| formula | space group | system | theory | calculated band gap [eV] | expt. |
|---|---|---|---|---|---|
| MoReTe4 | P-6m2 | at 8 GPa | SCAN | 0.00 | - |
| LaYAl2O6 | Imm2 | +1.8% shear strain between [001] and [100] | HSE06@PBE | 6.10 | - |
| Ga3AlO6 | Cm | at 2 GPa | HSE06@PBE | 4.30 | Al0.5Ga1.5O3 (alloy, monoclinic beta, C2/m): band gap 5.15 eV (film, XPS energy loss onset) |
| TaAsBr | P-3m1 | - | PBE | 0.00 | - |
| YAg2GaH8 | I-4 | - | PBEsol | 0.00 | - |
| double perovskite Ba2ScNbO6 | Fm-3m | - | rev-vdW-DF2 | 2.60 | - |
| CdNi2Br6 | - | sheet, +2% uniaxial strain in its plane, at right angles to a shortest lattice vector, other dimensions held | PBEsol | 0.82 | - |
| InGaP2 | Pmn21 | -1% uniaxial strain along [100] | HSE06@PBE | 1.81 | InGaP2 (phase not stated): band gap 1.83 eV (p-type layer in tandem cell) |